Simulation summary

1. B20 NiSi (space group P2<sub>1</sub>3): WC average volume per atom 11 Å^3/atom; vs experimental value: NiSi (Pnma): volume 12.09 Å³/atom (diffraction)